With MS2, we obtain for half-Heusler titanium nickel stannide a V/N of 16.9 Å³ per atom. As measured, it has a volume of 17.47 Å³/atom (diffraction). Calculations on Sc$_{2}$SN (P4/mmm, No. 123) with PBEsol (remark: doubtful: the cell and its end members may not have kept one structure) yield a ΔH$_{mix}$ relative to ScS (Fm$\bar{3}$m) and ScN (Fm$\bar{3}$m) of 297.5 meV per atom. With PBEsol, we obtain for ordered Al$_{0.75}$In$_{0.25}$ (Pm$\bar{3}$m, No. 221) a DOS within ~0.4 eV of E$_{F}$ of 0.444 states/eV per atom, an ω$_{max}$(Γ) of the simulation cell of 249.7 cm^-1 and a ΔH$_{mix}$ from the Fm$\bar{3}$m end members Al and In of 135.1 meV per atom. Calculations on Ag$_{2}$CuSn (I$\bar{4}$m2, No. 119) with PBE yield a V/N of 17.9 Å³ per atom. With PBE, we obtain for MgZnSSe (P3m1, No. 156) ((0001) biaxial strain, ε = -1%) a calculated direct gap E$_{g}$,dir of 1.774 eV. With HSE06@PBE, we obtain for GaBP$_{2}$ (P3m1, No. 156) (under 3 GPa pressure) a calculated bandgap energy of 0.94 eV. Calculations on rock-salt titanium(IV) carbide (uniaxial [111] strain of -1%) with PBE yield a V/N of 10.1 Å³ per atom. As measured, unstrained TiC (Fm-3m) has a volume of 10.13 Å³/atom (diffraction). Calculations on zinc-blende boron monophosphide with GFN1-xTB (tight binding) yield a V/N of 12.0 Å³ per atom. As measured, it has a volume of 11.77 Å³/atom (diffraction). With rigid-ion Morse (force field), we obtain for burnt lime (CaO) (under 16 GPa pressure) a V/N of 12.3 Å³ per atom. When CaO (Fm-3m) at ambient pressure is measured, the volume is 13.92 Å³/atom (298 K, diffraction). With PBEsol, we obtain for GaAl2P3 (I-4m2) (+1.6% uniaxial strain along [001]) an average lateral strain of -0.517 %. With PBEsol, we obtain for ordered AgBr$_{0.75}$Cl$_{0.25}$ (Pm$\bar{3}$m, No. 221) a bulk modulus B of 53 GPa. With AM05, we obtain for NbTaN2 (P-3m1) a DOS within ~0.2 eV of E$_{F}$ of 0.280 states/eV per atom and a ⟨v$_{F}$⟩ of 4.470 10⁵ m/s. With PBE, we obtain for cubic zinc monosulfide (under 10 GPa pressure) a harmonic mean of the directional hole effective masses of 0.376 m0. When ZnS (zincblende, F-43m) at ambient pressure is measured, the hole mass is 0.59 m_e (300 K). With LDA, we obtain for zinc-blende cadmium monosulfide (F$\bar{4}$3m, No. 216) ((111) biaxial strain, ε = +2%) a strain-induced change in total energy of 6.282 meV per atom and an average in-plane stress (tensile positive) of 2.046 GPa. Calculations on nitratine (NaNO3) (R-3c) (at 7.5 GPa) with LDA yield a V/N of 9.9 Å³ per atom. Experiment gives NaNO3 (R-3c) at ambient pressure a volume of 12.69 Å³/atom (diffraction). With PBEsol, we obtain for WC-type molybdenum monophosphide (uniaxial [0001] strain of +1.6%) a unit-cell edge length a of 3.190 Å, a unit-cell edge length c of 3.223 Å, a volumetric mass density of 7.419 g/cc, a mean nearest-neighbour distance of 2.447 Å, a shortest P nearest-neighbour distance of 2.447 Å and a largest P–ligand distance in the first coordination shell of 2.447 Å. Experiment gives unstrained MoP (P-6m2) a density of 7.2 g/cm³ (X-ray). Experiment gives unstrained MoP (WC type, P-6m2) a = 3.23, c = 3.2 Å. With PBEsol, we obtain for AlBNP (P3m1, No. 156) (under 8 GPa pressure) a unit-cell edge length a of 3.114 Å, a unit-cell edge length c of 5.235 Å, a volumetric mass density of 3.126 g/cc, a mean nearest-neighbour distance of 1.746 Å, a shortest N nearest-neighbour distance of 1.576 Å and a largest N–ligand distance in the first coordination shell of 1.576 Å. With r²SCAN, we obtain for NbTaMo (I4mm, No. 107) (in the unit cell of NbWMo) a ρ$_{ab}$ (phonon-limited, 300 K) of 8.328 uOhm cm, a phonon-limited resistivity along the c axis at 300 K of 12.80 uOhm cm, a λ$_{e}$-ph of 0.513 and an electron MFP at 300 K of 7.793 nm. Calculations on B$_{2}$AlN$_{3}$ (P3m1, No. 156) with PET-OMAD-S (machine-learned potential) yield a Hill shear modulus of 194.5 GPa, an aggregate Young's modulus Y (VRH) of 474.5 GPa, a single-crystal elastic constant C11 of 552.4 GPa, a single-crystal elastic constant C12 of 161.6 GPa, a single-crystal elastic constant C13 of 90.13 GPa and a single-crystal elastic constant C33 of 762.6 GPa. With PBE, we obtain for A-lanthanum sesquioxide a formation energy of -3.33 eV/atom. In experiments on it, the formation enthalpy is -1794.1 kJ/mol (298 K). Calculations on hexagonal cadmium(II) telluride (under 1.5 GPa pressure) with HSE06@PBE yield a calculated bandgap energy of 1.50 eV. In experiments on CdTe (P63mc), the band gap is 1.47 eV (film, UV-Vis absorption). Calculations on ZnInGaSe$_{4}$ (I$\bar{4}$, No. 82) with PBEsol yield a harmonic mean of the directional hole effective masses of 0.240 m0, a Hill shear modulus of 21.76 GPa, an aggregate Young's modulus Y (VRH) of 55.09 GPa, a single-crystal elastic constant C11 of 58.44 GPa, a single-crystal elastic constant C12 of 35.86 GPa and a single-crystal elastic constant C13 of 27.44 GPa. Calculations on TiMoN (I$\bar{4}$m2, No. 119) with LDA (remark: doubtful: it includes the strain energy of another functional's geometry) yield a formation energy of -1.24 eV/atom. Calculations on GaInBP$_{3}$ (P3m1, No. 156) with PET-OMAD-S (machine-learned potential) yield a V/N of 18.7 Å³ per atom.